Simulation summary

In experiments on ThCu2P2 (P-3m1), the volume is 18.18 Å³/atom (diffraction). r²SCAN gives trigonal ThCu2P2 (space group P-3m1, trigonal) a cell volume per atom of 18.1 Å³ per atom. r²SCAN+rVV10 gives monoclinic LaSe2 (space group P2_1/c, monoclinic) a cell volume per atom of 26.0 Å³ per atom. r²SCAN+rVV10 predicts that CsAgHg2Si2Te6 (space group P-1) has a cell volume per atom of 35.6 Å³ per atom. r²SCAN predicts that orthorhombic SrCoAl2 (space group Cmcm, orthorhombic) has a cell volume per atom of 20.9 Å³ per atom. r²SCANh gives La16YIr15O48 (space group P-1) a cell volume per atom of 12.8 Å³ per atom. Measurements on SiO2 (P3121) find a volume of 12.56 Å³/atom (diffraction). PBE0 predicts that pyrite-type SiO2 has a cell volume per atom of 7.2 Å³ per atom. r²SCAN+rVV10 gives monoclinic Hg5Cd5Te2S8 (space group P2_1, monoclinic) a cell volume per atom of 26.9 Å³ per atom. r²SCAN+rVV10 predicts that BaCu2Te2 (space group Pnma) has a cell volume per atom of 25.5 Å³ per atom. r²SCAN predicts that rhombohedral B6Sb (space group R-3m, rhombohedral) has a cell volume per atom of 10.3 Å³ per atom. GGA-PBEsol predicts that orthorhombic Ti6Fe5In2 (space group Cmmm, orthorhombic) has a cell volume per atom of 14.2 Å³ per atom. r²SCAN predicts that monoclinic SrTiV2O8 (space group C2/c, monoclinic) (ISPIN = 1) has a cell volume per atom of 14.3 Å³ per atom. r²SCAN gives monoclinic K2MgSn (space group P2_1/m, monoclinic) a cell volume per atom of 37.1 Å³ per atom.